First-principles data

1. Fe3 Na2 O6 in P-1, triclinic: r²SCAN+U+rVV10 volume 11 Å³ per atom
2. F6 K2 Li1 Sc1 in Fm-3m, cubic: DFT-PBE volume 14 Å³ per atom
3. Gd1 Ni1 Pb1 in Pnma, orthorhombic: DFT (r2SCAN) volume 22 Å³ per atom
4. LiVSi2O6 clinopyroxene in C2/c, monoclinic: r²SCANh volume 10 Å³ per atom [measured: volume 10.33 Å³/atom (diffraction)]
5. NaHoF4 in P4/mmm: r²SCAN+rVV10 volume 13 Å³ per atom
6. B2 Ca1 Pt2 in Fddd, orthorhombic: DFT-PBE volume 16 Å³ per atom
7. BaAgSeF in P4/nmm: r²SCAN+rVV10 volume 22 Å³ per atom
8. Nb1 Sn13 in P2/m, monoclinic: DFT (r2SCAN) volume 28 Å³ per atom